Compound  Space group  Case  Theory  Mean atomic volume [Å^3/atom]  measured
InGa₃Al₂Sb₆  P3m1  -  OFR2  29.5  -
SnSi3  Pmmn  -2.25% biaxial strain in the (010) plane  OFR2  22.4  -
ZrV₃C₂N₂  Pmmm  -  PET-OMAD-S (machine-learned potential)  9.5  -
ReB2-type ruthenium diboride  -  +2% uniaxial strain along [0001]  HSE06  8.8  unstrained RuB2 (Pmmn): volume = 8.97 Å³/atom (diffraction)
ordered BeZn₀.₅Cd₀.₅S₂  Pc  -  PBEsol  17.6  -
AgCuHgPbTe₄  I4̄  -  vdW-DF3-opt1  32.6  -
thortveitite (scandium disilicate)  C2/m  -3% biaxial strain in the (100) plane  PET-OMat-S (machine-learned potential)  11.4  unstrained Sc2Si2O7 (C2/m): volume = 11.47 Å³/atom (diffraction)
Sc₆TaVO₂  Fm3̄m  -  SevenNet-0 (machine-learned potential)  17.7  -